Calculated properties

| Compound | Space group | Case | Theory | Atomic volume [Å³ per atom] | experiment |
|---|---|---|---|---|---|
| tetragonal Ta<sub>5</sub>V | #123 | uniaxially strained by +3% along [110] | OFR2 | 17.2 | - |
| trigonal MgZn<sub>2</sub>O<sub>3</sub> | #156 | at 20 GPa | PET-OMAD-S+D3(BJ) (machine-learned potential) | 10.4 | - |
| tetragonal ordered Ba<sub>2</sub>Sb<sub>0.5</sub>As<sub>0.5</sub> | #123 | - | HSE12 | 43.1 | - |
| triclinic Fe<sub>4</sub>AsP<sub>3</sub>Te<sub>4</sub> | #1 | - | GGA-PBEsol | 16.4 | - |
| tetragonal HgPbSe<sub>2</sub> | #115 | +1% isotropic strain within the (110) plane | mBEEF | 34.8 | - |
| rhombohedral Ga<sub>7</sub>P<sub>3</sub>As<sub>3</sub>Sb | #160 | - | PET-MAD-S 1.6 (machine-learned potential) | 22.5 | - |
| tetragonal TaRu<sub>3</sub>In<sub>2</sub> | #123 | - | HSE06 | 16.0 | - |
| Ag3NbSe2Te2 | Cmm2 | - | r²SCAN | 31.3 | - |
| orthorhombic Nb<sub>4</sub>SiCN<sub>2</sub> | #25 | - | HSE06 | 12.3 | - |
| ilmenite-type lithium metaarsenate | - | - | TM | 9.5 | volume 9.48 Å³/atom (diffraction) |
| hexagonal diamond Sn | P63/mmc | - | HSE06 | 35.2 | Sn (I41/amd): volume 27.06 Å³/atom (298 K, diffraction) |
| monoclinic zinc tungstate | - | - | r²SCAN | 11.0 | volume 11.07 Å³/atom (293 K, diffraction) |
| rhombohedral CdHg<sub>2</sub>Zn<sub>2</sub>Te<sub>5</sub> | #160 | - | LDA | 30.9 | - |
| orthorhombic strontium peroxide | #63 | uniaxially strained by -1% along [100] | GGA-PBEsol | 17.1 | unstrained SrO2 (I4/mmm): volume 13.76 Å³/atom (diffraction) |
| tetragonal LiAlSnS<sub>4</sub> | #82 | - | r2SCAN+SOC | 23.4 | - |
| orthorhombic PbSi<sub>5</sub>C<sub>2</sub> | #38 | - | PET-OMAD-S (machine-learned potential) | 16.5 | - |